First-principles data

ZnAlAsS (space group R3m, No. 160) / HSE06, on the structure from r2SCAN+rVV10, of the electrons alone, at long wavelengths / HSE06-calculated refractive-index anisotropy Δn: 0.025 / HSE06 refractive index: 2.558
RbNa2NbO4 (space group I-42m) / a model fitted to full electron-phonon transport (PBEsol, on bands fitted to HSE06's) / peak directionally averaged thermoelectric power factor for electrons, predicted by a model fit to full matrix elements: 1.8 μW/(cm K²)
CdSn2As2 (space group R-3m) / derived from Eliashberg theory (on r2SCAN's linear response, with PBEsol's spin-orbit correction) / pair-breaking current density in the absence of defects: 2.81 MA/cm²
BaCu3Se3 (space group Immm, No. 71), temperature: 300, grain: 50 / Boltzmann equation in the hybrid HSE06 / avg. phonon linewidth/frequency (300 K, BTE, HSE06): 6.74 %
La2Pt3Si (space group P21/m, No. 11) / r2SCAN / average volume per atom: 22 Å³ per atom
SrLu2O4 (space group Cmcm) / r2SCAN / theoretical density: 8.45 g cm⁻³ / energy above the convex hull of competing phases: 33 meV/atom / atomisation energy per atom: 6.72 eV atom⁻¹
Er3ScS6 (space group P21/m, No. 11) / r2SCAN+rVV10 / enthalpy of formation: -2.4 eV atom⁻¹
Ca2BiMnO6 (space group P21/c, No. 14) / r2SCAN / compression modulus: 149 GPa
Bi5O7(NO3) (space group P21/c) / r2SCAN / rigidity modulus: 21 GPa / Young's modulus E: 52 GPa
CuCr2O4 (space group I41/amd), temperature: 300, mass of: Cu, mass: 16.0 / Boltzmann equation in r2SCAN+U, with Cu's mass set to 16 (remark: without scattering by spins) / average lattice thermal conductivity at 300 K (BTE, r2SCAN+U) with the atomic mass of one element changed: 11.23 W m-1 K-1 / largest principal value of the r2SCAN+U BTE lattice thermal conductivity tensor at 300 K after mass substitution on one element: 11.79 W m-1 K-1 / r2SCAN+U BTE phonon thermal conductivity κph in the direction of poorest heat conduction at 300 K, with one element's atomic mass changed: 10.11 W m-1 K-1 / max/min anisotropy of κ_lat at 300 K from the r2SCAN+U phonon BTE with mass substitution on one element: 1.17 / mean lattice thermal conductivity κl at 300 K with all elements monoisotopic and one assigned a different mass (Boltzmann transport, r2SCAN with a Hubbard U): 11.27 W m-1 K-1 / r²SCAN+U phonon BTE thermal conductivity in the a direction at 300 K with a modified mass for one atomic species: 11.79 W m-1 K-1
L12 MgAg3(1 1 0) slab (space group Pm-3m, No. 221) / r2SCAN / work function: 4.1 eV
Bi2FeGaO6(02-21) slab (space group R3, No. 146) / r2SCAN+U / surface energy: 0.9 J m-2
InGaSeS2 (space group Cmc21, No. 36) / HSE06 / average volume per atom: 26 Å³ per atom
CaFe2O4-type BaLa2O4 / r2SCAN / phonon thermal conductivity κph in the direction where it is highest, from the Boltzmann equation with r2SCAN at 300 K: 2.73 W m-1 K-1
Y3In5 (space group Cmcm, No. 63) / isotropic Eliashberg theory in PBEsol / superconducting transition temperature from isotropic Eliashberg theory: 0.0 K
Hf3Zr9O4 (space group R32), pair: Hf Zr / a learned potential / minimum MLIP antisite pair formation energy (cells relaxed with the MLIP, not with DFT): -0.01 eV / E(lowest other ordering) − E(crystal) from an ML potential (ML-relaxed cells without DFT relaxation, smallest cells only unless clearly negative in another): -1 meV/atom
CaBi2Te4 (space group R-3m) / r2SCAN+rVV10 / enthalpy of formation: -0.7 eV atom⁻¹
Tl2SiSe3 (space group P-1) / strained cells' stresses (r2SCAN+rVV10) / P-wave modulus M as provided to AMSET: 34 GPa
SmCo2Ge2 (space group I4/mmm, No. 139) / r2SCAN (remark: 4f moments left out) / largest site-resolved magnetic moment: 1.02 μB / saturation magnetisation μ_0M_s: 0.00 T / abs(P(EF)): 0.00 % / energy gain of the FM state over the most stable alternative spin configuration: -48 meV per magnetic atom
Cs2SnBr6 (cesium tin(IV) bromide) (space group Fm-3m, No. 225) / AMSET without the carriers' screening of phonons (r2SCAN's bands fitted to HSE06's, with spin-orbit coupling) / POP share of the total hole scattering rate at 900 K (pure crystal): 97 % / ratio of the maximum p-type power factor along the best axis to the worst-axis power factor at the same carrier concentration (AMSET, 900 K): 1.0 / peak thermoelectric power factor (PF) for holes along the most favorable axis calculated with AMSET at 900 K: 1.0 μW/(cm K²) / AMSET-predicted p-type electrical conductivity at a carrier density of 10¹⁹ cm⁻³ and T = 900 K: 0.00 S/cm / μp from AMSET at 900 K and 10¹⁹ holes/cm³: 0.0 cm2/V·s
CsAuF4 (cesium tetrafluoroaurate) (space group Immm, No. 71), (1 0 0) slab / r2SCAN / ionization energy: 7.1 eV
Ag2CdSnTe3Se (space group Cm, No. 8) / r2SCAN+rVV10 / rigidity modulus: 12 GPa / Young's modulus E: 34 GPa
ScZrRu2 (space group Fm-3m) / r2SCAN / average interband ε2 from 800 to 2500 nm: 18.0 / average C_abs/V of a small sphere in water (λ = 700–1350 nm): 6.6 μm² per μm³ / average C_abs/V of a small sphere in water (λ = 400–700 nm): 11.7 μm² per μm³
CaGa2O4 (calcium gallate) (space group P21, No. 4), (1 0 -1) slab / r2SCAN+rVV10 / surface energy: 1.2 J m-2
HoNi2Ge2 (space group I4/mmm, No. 139) / r2SCAN+rVV10, for the best-conducting or the mean polarisation (remark: above a zero of ε1 at 2.02 eV that is too damped to count) / lowest plasmon excitation energy (polarization-averaged or polarized along the best-conducting direction): 16.48 eV
TiIr3Al2 (space group P4/mmm) / r2SCAN / theoretical density: 13.48 g cm⁻³ / energy above the convex hull of competing phases: 32 meV/atom / atomisation energy per atom: 6.57 eV atom⁻¹ / D(EF): 0.31 per eV per atom
SnGe4Te4Se (space group R3m), temperature: 600, bands: hse06, carriers: holes, doping: 19 / r2SCAN's bands fitted to HSE06's (with spin-orbit coupling) / energy gap Eg of the band structure used, at the HSE06+SOC level: 0.53 eV
LiCu5I6 (space group C2, No. 5) / r2SCAN with independent particles and HSE06's gap, at 589 nm / birefringence Δn at 589 nm for a photon energy below the direct gap: 0.003 / refractive index at 589 nm (for photon energies below the direct gap): 2.30
TbS2 (terbium disulfide) (space group P4/nmm, No. 129) / the Hubbard-I limit (on PBEsol, with multiplets scaled to measurement) / f-ion valence in the Hubbard-I approximation: 3 / energy cost of promoting an electron from the occupied bands into the f states within Hubbard-I: 4.5 eV
KCOF3 (potassium trifluoromethoxide) (space group P21/c, No. 14) / HSE06+D3 / average volume per atom: 14 Å³ per atom
LiSnBr3 (space group R3c, No. 161) / r2SCAN / average volume per atom: 30 Å³ per atom
Gd2MoO6 (space group C2/c, No. 15) / r2SCAN+U+rVV10 (remark: the magnetic order is undecided) / largest site-resolved magnetic moment: 6.84 μB / saturation magnetisation μ_0M_s: 0.00 T / energy gain of the FM state over the most stable alternative spin configuration: -2 meV per magnetic atom